Simulation summary

At the MACE-MPA-0 (a learned potential that was trained on PBE), at its own relaxed structure and not DFT's level, geikielite (magnesium metatitanate) [R-3, No. 148] shows an E_form of -2.90 eV/atom. Measurements on it find a formation enthalpy of -1572.8 kJ/mol (geikelite, 298.15 K).

At the r²SCAN level, delta-cesium lead triiodide [Pnma, No. 62] shows an E_form of -1.21 eV/atom. Experimentally, it has a formation enthalpy of -538.9 kJ/mol, or -1.117 eV/atom (solution calorimetry in DMSO).

At the r2SCANh level, Ag8SiS6 [Pna21] shows an E_form of -0.33 eV/atom.

According to HSE06, corrected for spin-orbit coupling, galenobismutite (Bi2PbS4) (remark: it relaxed far from the starting structure) has an E_form of -0.28 eV/atom.

According to r2SCAN+rVV10, Ba3Bi2TeO9 [P-3c1] has an E_form of -2.17 eV/atom.

According to vdW-DF2, Fe2Ca3Si3O12 garnet has an E_form of -2.82 eV/atom. When Fe2Ca3Si3O12 (Ia-3d) is measured, the formation enthalpy is -5761.6 kJ/mol, or -2.9857 eV/atom (andradite, 298 K).

According to revPBE, full-Heusler MnRu2Si has an E_form of -0.46 eV/atom.

At the vdW-DF2 level, Ba4Ag3Ge20 (barium silver germanide) [Pm-3n, No. 223] shows an E_form of -0.25 eV/atom.